## orthorhombic Al2W3O12
LDA results
V/N: 15.0 Å3/atom

## CsCu2I3 [Cmcm, #63]
r2SCAN-L results
a-axis length: 10.132 Å
b lattice parameter: 13.393 Å
length of lattice vector c: 6.296 Å
experimental value: a = 10.548, b = 13.172, c = 6.097 Å (diffraction, on the paper's own axes)